SmPS4 (I41/acd): theory against experiment

Volume. Calculations give 23.7 Å³/atom with DFT (r2SCAN). Measurements give 23.26 Å³/atom (diffraction).